DFT-r2SCAN gives Ba2 O9 Sr1 Ti3 (Cmmm, #65) (at 4 GPa) a volume of 12 Å³ per atom.

PET-OMAD-S (machine-learned potential) gives cobalt pentlandite (Co9S8) (+1% biaxial strain in the (001) plane) a volume of 13 Å³ per atom. In experiments on unstrained Co9S8 (Fm-3m), the volume is 14.39 Å³/atom (diffraction).